Simulation summary

crystal	space group	expt.	theory	result
Ba₄GeAs₄	P4̄3n	-	HSE	calculated direct band gap 1.47 eV
pyrargyrite Ag₃SbS₃	-	band gap = 1.91 eV (single crystal, 300 K, optical absorption edge)	DD-RSH-CAM with spin-orbit coupling	calculated energy band gap 1.67 eV
Ta₂Se	P4/nmm	-	optB86b-vdW	monolayer ionization potential 3.88 eV; vacuum-level shift from one side of a freestanding layer to the other 0.00 eV; calculated bulk-to-monolayer band-gap widening 0.00 eV; net magnetic moment per unit area of a freestanding monolayer 0 μB per nm²; layer exfoliation energy 34.0 meV/Å^2
ordered Sc₀.₁₂₅Al₀.₈₇₅N	Cm	-	r²SCAN	ionisation energy of a hydrogen-like donor 61.2 meV; effective Bohr radius of a hydrogenic donor 13.1 Å; static relative permittivity ε_r screening a point charge 8.9